DFT results

formula; space group; functional; remark; result; experiment
Nb3P; P42/n, No. 86; RPBE//rev-vdW-DF2; not checked against measurements; energy of formation (from solid Nb and black phosphorus) -0.66 eV per atom; -
Co3B; Pnma, No. 62; rev-vdW-DF2; not checked against measurements; energy of formation -0.18 eV per atom; -
BN; P-6m2, No. 187; RPBE//rev-vdW-DF2; not checked against measurements; energy of formation (from α-boron and N₂ gas) -1.11 eV per atom; -
TiN; Fm-3m, No. 225; RPBE on rescaled r²SCAN geometries; -; energy of formation -1.51 eV per atom; formation enthalpy -337.86 kJ/mol (298 K)
cubic Ni4N; -; RPBE//rev-vdW-DF2; not checked against measurements; energy of formation 0.16 eV per atom; -
orthorhombic IrF6; -; RPBE//rev-vdW-DF2; "not checked against measurements; open d shells are described poorly without a U"; energy of formation -1.43 eV per atom; formation enthalpy -0.859 eV/atom (orthorhombic)
TaC; Fm-3m; PBEsol on rescaled r²SCAN geometries; -; energy of formation -0.67 eV per atom; formation enthalpy -146.5 kJ/mol (298 K)
CoP2; P21/c, No. 14; RPBE//rev-vdW-DF2; not checked against measurements; energy of formation (from solid Co and black phosphorus) -0.52 eV per atom; -
W2N; I41/amd; r²SCAN; -; energy of formation -0.11 eV per atom; W2N (face-centred cubic, Fm-3m): formation enthalpy -17.2 kcal/mol
NiO; R-3m, No. 166; r²SCAN+rVV10//rev-vdW-DF2; "not checked against measurements; open d shells are described poorly without a U"; energy of formation -1.25 eV per atom; formation enthalpy -239.7 kJ/mol (powder, 298 K, experimental value from Kubaschewski's thermochemical tables)
monoclinic ZrO2; P21/c, No. 14; rev-vdW-DF2; not checked against measurements; energy of formation -3.62 eV per atom; formation enthalpy -258.5 kcal/mol (monoclinic, 298 K)
Ti2P; P-62m, No. 189; rev-vdW-DF2; not checked against measurements; energy of formation (from solid Ti and black phosphorus) -1.10 eV per atom; -